First-principles data

Sb2Se2Te (R3m, #160), atomically thin sheet, 2 layers by PBE+D3(BJ) => calculated E_g 0.34 eV
InCu3O2(0001) (R-3m, #166), 6.5 Å film by DFT (PBE) => calculated E_g 0.90 eV
Cd (Fm-3m), (111) surface, 17.7 Å film by DFT (PBE) => calculated E_g 0.00 eV [measured: bulk Cd (phase not stated): band gap = 0 eV (metallic, no gap)]
KH2N (P42/ncm), (100) surface, 12.4 Å film by DFT (PBEsol) => calculated E_g 2.07 eV
BaHfO2 (R3m, #160) by DFT (PBEsol) => calculated E_g 0.00 eV
cobalt ditelluride, (010)-oriented slab, about 9 Å thick, with S for the outermost Te by DFT (PBE) => calculated E_g 0.00 eV
δ-GaSe (P63mc), sheet, 4 layers by HSE06@PBE => calculated E_g 1.80 eV [measured: GaSe (P63mc): band gap = 3.5 eV (film, 1 layer, 77 K, scanning tunnelling spectroscopy)]
Sn3SiGeC3 (P3m1, #156) by vdW-DF2 => calculated E_g 0.00 eV
Ge4H, atomically thin sheet, with Br for the outermost H by HSE06 hybrid DFT => calculated E_g 0.73 eV
CaMgHfGe2 (Cmmm) by DFT (PBE) => calculated E_g 0.00 eV
SiGe (R-3m), (11-20) surface, 9.9 Å film, hydrogen-capped by DFT-LDA => calculated E_g 0.85 eV [measured: Si0.5Ge0.5 (alloy, amorphous): optical gap = 1.43 eV (film, hydrogenated a-Si,Ge:H, about 50 at.% Ge, magnetron sputtered, Tauc plot)]
LuYIr6B3C (P-6m2) by RPBE => calculated E_g 0.00 eV